Simulation summary

When CsPo in #225 is calculated with PBEsol, the mean atomic volume is 56.3 Å³/atom.
We ran PET-OMat-S (machine-learned potential) on W2Se in #12 and found that its mean atomic volume is 18.1 Å³/atom.
We ran PET-OMat-S (machine-learned potential) on WFeB2 in Pnma (+1% uniaxial strain along [001]) and found that its mean atomic volume is 9.3 Å³/atom.
We ran r2SCAN on SnInAu in #99 (at a pressure of 4 GPa) and found that its mean atomic volume is 21.9 Å³/atom.
When Al4Ga3InAs8 in #5 (at a pressure of 3 GPa) is calculated with r2SCAN, the mean atomic volume is 22.6 Å³/atom.
We ran PBEsol on Ag2CdGeS3Se in Cm and found that its mean atomic volume is 23.0 Å³/atom.
We ran r2SCAN on Mo2As3 in #12 ((001) in-plane biaxial strain of +1.6%) and found that its mean atomic volume is 17.9 Å³/atom.
When InLu3N2 in #194 is calculated with optPBE-vdW, the mean atomic volume is 17.6 Å³/atom.
When NiFeMo6Nb8 in #69 (at a pressure of 12 GPa) is calculated with PBEsol, the mean atomic volume is 15.0 Å³/atom.
We ran PBEsol on Cs-I and found that its mean atomic volume is 108.5 Å³/atom. Experimentally, it has a volume of 110.45 Å³/atom (5 K, diffraction).
We ran PET-MAD-S 1.6 (machine-learned potential) on Rh5Ge in C2/m and found that its mean atomic volume is 13.8 Å³/atom.
We ran HSE06+D3 on hexagonal ZnIn2S4 in P-3m1 and found that its mean atomic volume is 23.5 Å³/atom. Measurements on it find a volume of 22.63 Å³/atom (diffraction).